Simulation summary

Q: What does MACE-MPA-0 (machine-learned potential) give for MnFe3Pt2Pd2 (space group Pmmm)?
A: The volume per atom is 14.1 Å³ per atom.

Task: estimate the GGA-PBE result for ordered Hf0.5Ti0.5Si2 (space group Amm2) (+1.5% biaxial strain in the (001) plane).
Answer: longest Si–X distance (X = first-shell neighbor) 2.809 Å and (001) out-of-plane strain -1.165 %

Task: estimate the r2SCAN meta-GGA result for GaBP2 (space group P-4m2).
Answer: calculated energy band gap 0.58 eV

Task: estimate the rVV10 result for NbW3Se8 (space group P-6m2).
Answer: lowest zone-centre optic mode frequency (negative when imaginary) 13.99 cm-1

Task: estimate the GGA-PBEsol result for GeSi2 (space group Imm2) (+1.6% biaxial strain in the (001) plane, other dimensions held) (remark: without LO-TO splitting).
Answer: top zone-centre optical mode 461 cm-1

Q: What does GGA-PBE give for TiCrO3 (space group R32) (+2% biaxial strain in the (0001) plane) (remark: doubtful)?
A: The electronic DOS in a window of about ±0.2 eV centered on the Fermi energy is 0.285 states/eV per atom and the spin polarization near the Fermi level is -69.16 %.

Q: What does DFT-LDA give for ordered GeS0.5Se0.5 (space group Pmn2_1) (-1.5% uniaxial strain along [100])?
A: The calculated energy band gap is 0.71 eV.
Measurements on unstrained GeS0.5Se0.5 (alloy, Pnma) find a band gap of 1.28 eV (optical absorption).

Task: estimate the PBE+D3(BJ) result for ordered TaTe0.25Se1.75 (space group P3m1).
Answer: D_calc 8.988 g/cc, average nearest-neighbor distance 2.611 Å, a-axis lattice constant 3.449 Å, c-axis lattice parameter 25.19 Å and average nearest-neighbor distance at the 3-coordinate Te site 2.781 Å

Q: What does GGA-PBEsol give for RuCu2Al6 (space group I4/mmm) (+1.5% biaxial strain in the (001) plane) (remark: doubtful)?
A: The strain energy is 3.323 meV/atom.

Task: estimate the DFT-LDA result for PbSnC2 (space group P-4m2).
Answer: incompressibility 110 GPa

Q: What does PET-OMat-S (machine-learned potential) give for MnPtGa (space group P6_3/mmc) (+1% uniaxial strain along [1-100])?
A: The strain energy is 0.540 meV/atom and the σ_uniaxial (tensile > 0) is 1.165 GPa.

Task: estimate the PET-MAD-S 1.6 (machine-learned potential) result for InGaAsSb (space group Pmm2) (+1.5% biaxial strain in the (001) plane) (remark: without LO-TO splitting).
Answer: top zone-centre optical mode 220 cm-1

Q: What does GGA-PBE give for WSSe (space group P-3m1) (P-3m1 order with 10% unlike pairs) (remark: doubtful: it includes the strain energy of another functional's geometry)?
A: The ΔE relative to the P3m1 configuration is -0.660 meV/atom.

Q: What does PET-OMat-S (machine-learned potential) give for CsCd13 (space group Fm-3c)?
A: The enthalpy of formation is -0.06 eV per atom.

Q: What does WC give for AlNbC2 (space group P-6m2)?
A: The electronic DOS in a window of about ±0.2 eV centered on the Fermi energy is 0.306 states/eV per atom and the average v_F is 4.061 10⁵ m/s.

Q: What does GGA-PBE give for RbH8ScN4 (space group P4/n) (remark: doubtful)?
A: The hole effective mass (harmonic mean over directions) is 5.715 mₑ.

Task: estimate the GGA-PBE result for rock-salt strontium telluride (space group Fm-3m) (+2.4% uniaxial strain along [001]) (remark: without LO-TO splitting).
Answer: top zone-centre optical mode 114 cm-1

Q: What does r2SCAN+rVV10 give for Sc2Se3 (space group R-3m)?
A: The hole effective mass (harmonic mean over directions) is 0.682 mₑ.

Q: What does GGA-PBEsol give for MgZn2Te3 (space group Imm2) (+2% biaxial strain in the (001) plane) (remark: without LO-TO splitting)?
A: The top zone-centre optical mode is 250 cm-1.

Task: estimate the r2SCAN meta-GGA result for RuTi (space group Pm-3m) (on the lattice of RuAl).
Answer: incompressibility 326 GPa

Q: What does LAK give for stannite Cu2CoSiS4 (+1.6% biaxial strain in the (001) plane)?
A: The net spin moment is 0.00 Bohr magnetons per atom.

Q: What does MEAM (force field) give for CoCu (space group P-6m2) (+2.25% biaxial strain in the (10-10) plane)?
A: The volume per atom is 11.9 Å³ per atom.

Task: estimate the vdW-DF-cx result for ScIn2GaO6 (space group R3).
Answer: average electron effective mass 0.27 mₑ

Task: estimate the SevenNet-l3i5 (machine-learned potential) result for Cu3Au-type Nb3Si (remark: doubtful: the cell is unstable against strain in DFT).
Answer: VRH shear modulus G 13.61 GPa, polycrystalline Young's modulus (Hill) 39.82 GPa, C11 184.6 GPa, C12 175.5 GPa, C44 27.20 GPa and isotropic Poisson ratio (VRH) 0.463